ZrTa3Si2 (#26), (001) plane strained biaxially by +1.5%; PBEsol; density of states within about 0.4 eV of the Fermi level 0.585 states/eV per atom; energy relative to the unstrained cell 8.013 meV/atom; mean in-plane stress, positive in tension 4.928 GPa
MnBC (#187); MACE-MPA-0 (machine-learned potential); lowest optical phonon at the zone centre (negative if imaginary) 161.3 cm⁻¹
Hg3CdS2Te2 (#123); PET-MAD-S 1.6 (machine-learned potential); lowest optical phonon at the zone centre (negative if imaginary) -33.92 cm⁻¹
SnSi3Ge4 (#38), (010) plane strained biaxially by -2%; PBE; longest distance from Ge to its first shell of neighbours 2.599 Å; strain normal to the (010) plane 1.075 %
Ba3ZrTi2O9 (Cmm2); PET-OMat-S (machine-learned potential); volume 14.1 Å³ per atom
CdFeBr4, two-dimensional structure, using the MnFeBr4 cell parameters; PBE; net magnetic moment 0.67 μB per atom
BaPbTi2O6 (#25), (100) plane strained biaxially by +3%; PBE; lattice constant a 3.817 Å; lattice constant b 8.018 Å; lattice constant c 4.745 Å; density 6.131 g/cm³; mean distance to the nearest neighbour 2.021 Å; shortest distance from Ti to its first shell of neighbours 1.746 Å
CuSeO4 (Cmcm); PBEsol; volume 11.9 Å³ per atom
B2 ScAg; PBE; elastic constant C44 44.41 GPa; Poisson's ratio (Hill average) 0.318; longitudinal speed of sound in a polycrystal 4.492 km/s; transverse speed of sound in a polycrystal 2.320 km/s; elastic Debye temperature 283.5 K
CuAu-type CuInS2; PBEsol; calculated band gap 0.00 eV [experimental value: CuInS2 (chalcopyrite, I-42d): band gap = 1.43 eV]
LiFePO4 (#62), (001) plane strained biaxially by -1%; PET-OMat-S (machine-learned potential); volume 10.6 Å³ per atom [experimental value: unstrained LiFePO4 (Pnma): volume = 10.41 Å³/atom (diffraction)]
SnSiO4 (#65), [001]–[010] shear strain: +2.25%; PBEsol; static dielectric constant 12.9
Au8S (F-43m); r2SCAN; density of states within about 0.2 eV of the Fermi level 0.125 states/eV per atom
Cr2OSe (#115); LDA (remark: not the ground state); formation energy -0.53 eV per atom
Nb2SeC (#44), using the Nb2SC cell parameters; r2SCAN; density of states at the Fermi level 0.170 states/eV per atom; mean Fermi velocity 4.410 10⁵ m/s
hexagonal diamond Sn (P63/mmc), -3% biaxial strain in the (11-20) plane, other dimensions held; PBEsol; lowest optical phonon at the zone centre (negative if imaginary) 15.14 cm⁻¹
hexagonal Gd2O3 (#164), uniaxial strain ∥ [11-20]: -1%; rigid-ion Morse (force field); energy relative to the unstrained cell -0.725 meV/atom; uniaxial stress, positive in tension 1.665 GPa
Nb3VCN3 (#25), uniaxial strain ∥ [010]: +2%; PET-OMAD-S (machine-learned potential); energy relative to the unstrained cell 6.238 meV/atom; uniaxial stress, positive in tension 9.435 GPa
Mn2Zn2OF6 (#227); PBE+U; volume 12.5 Å³ per atom
In2O3 (R-3c), on the lattice of Ti2O3; PBE; calculated band gap 2.57 eV [experimental value: unstrained In2O3 (Ia-3): optical gap = 3.7 eV]
HgZn3S4 (P3m1), +1.5% biaxial strain in the (0001) plane, other dimensions held; HSE06@PBE; calculated smallest direct gap 1.686 eV
Mg4SnSeTe4 (#160); PBEsol; formation energy -0.76 eV per atom
MgZnO2 (#160), (0001) plane strained biaxially by -0.8%; HSE06@PBE; calculated band gap 3.48 eV [experimental value: Mg0.5Zn0.5O (alloy): band gap = 4.5 eV (film)]
MnFeNi2P2 (Pmn21); PBE; net magnetic moment 0.53 μB per atom